{"formula": "HfSeTe", "sg": "P6₃mc, #186", "xc": "r2SCAN+rVV10", "ΔEf [eV per atom]": -1.09}
{"formula": "ZrSnS₂Se₂", "case": "two-dimensional (2D) nanosheet, +0.5% equibiaxial in-plane strain", "xc": "GGA-PBE", "ionization potential [eV]": 6.26}
{"formula": "Y2ScAsN4", "sg": "Pmm2", "xc": "WC", "theoretical min. direct gap [eV]": 0.419}
{"formula": "TiNbN₂", "sg": "C2/m, #12", "xc": "r²SCAN", "electronic density of states near the Fermi level (within about 0.4 eV) [states/eV per atom]": 0.420}
{"formula": "Au", "sg": "Fm-3m", "experiment": "C44 = 41.95 GPa (single crystal, 293 K, adiabatic), Poisson's ratio = 0.44 (fcc), longitudinal speed of sound = 3240 m/s (293 K, hard-drawn), transverse speed of sound = 1.2 km/s (polycrystal, 295 K), Debye temperature = 178 K (fcc, 298 K, calorimetric)", "xc": "GGA-PBE", "elastic stiffness coefficient c44 [GPa]": 26.86, "νH": 0.437, "longitudinal sound speed in the polycrystalline material [km/s]": 3.035, "aggregate shear-wave velocity VS [km/s]": 1.013, "θD from the mean sound velocity [K]": 131.0}
{"formula": "LaCo₂BO₆", "sg": "R32, #155", "xc": "GGA-PBE", "mass density [g/cm³]": 5.713, "average nearest-neighbor distance ⟨dNN⟩ [Å]": 1.740, "lattice constant a [Å]": 5.040, "mean Co-site bond distance (CN = 6) [Å]": 2.038}
{"formula": "ZnAl₂P₂I₂", "sg": "R3m, #160", "xc": "DFT-LDA", "electronic density of states near the Fermi level (within about 0.4 eV) [states/eV per atom]": 0.314}
{"formula": "Sc₄In₃N₇", "sg": "R-3m, #166", "case": "R-3m-ordered, unlike-pair fraction 43%", "xc": "PET-OMAD-S (machine-learned potential)", "ΔEf [eV per atom]": -1.10}
{"formula": "PbHgS₂", "sg": "P-4m2, #115", "xc": "GGA-PBE", "hole eff. mass (directional harmonic avg.) [m_e]": 1.047}
{"formula": "CoNi₂Cu₃", "sg": "Cm, #8", "xc": "r²SCAN", "magnetic moment per atom [Bohr magnetons per atom]": 0.42}
{"formula": "Al₃GaSb₂As₂", "sg": "Cmm2, #35", "case": "(001) in-plane biaxial strain of +2.4%", "xc": "GGA-PBEsol", "average volume per atom [Å^3/atom]": 26.5}
{"formula": "ZrMnGe", "sg": "Pnma, #62", "xc": "GGA-PBE", "lattice constant a [Å]": 6.610, "b lattice parameter [Å]": 3.891, "lattice parameter c [Å]": 7.772}
{"formula": "HfCoGa₅", "sg": "P4/mmm, #123", "case": "(001) in-plane biaxial strain of +0.5%", "xc": "optB88-vdW", "average volume per atom [Å^3/atom]": 16.5}
{"formula": "antiperovskite Sc₃SnC", "case": "fixed Sc₃AlC cell", "xc": "PET-OMat-S (machine-learned potential)", "K0 [GPa]": 108}
{"formula": "GeSiO₄", "sg": "P2₁, #4", "case": "(001) in-plane biaxial strain of -1.6%", "xc": "rigid-ion Morse (force field)", "average volume per atom [Å^3/atom]": 17.3}
{"formula": "Ag₂MnSnS₄", "sg": "I-42m, #121", "xc": "MACE-MPA-0 (machine-learned potential)", "average volume per atom [Å^3/atom]": 23.9}